crystal, space group, theory, result, measured
SrAuSF, No. 129, r2SCAN+SOC, ΔE_f -2.09 eV atom⁻¹, -
Au, Fm-3m, r2SCAN, a 4.123 Å; crystallographic density D_x 18.66 g/cm3; ⟨d_NN⟩ 2.916 Å; minimum first-shell coordination distance d_min of Au 2.916 Å; distance from gold to the furthest atom in its first coordination sphere 2.916 Å, "a = 4.08 Å (fcc), density 19.32 g/cm³ (cast)"